Computed values

Task: estimate the PBEsol result for W.
Answer: volume 15.7 Å³ per atom
As measured, W (Im-3m) has a volume of 15.85 Å³/atom (diffraction).

Task: estimate the optB88-vdW result for NbMoB4 (Immm).
Answer: volume 9.1 Å³ per atom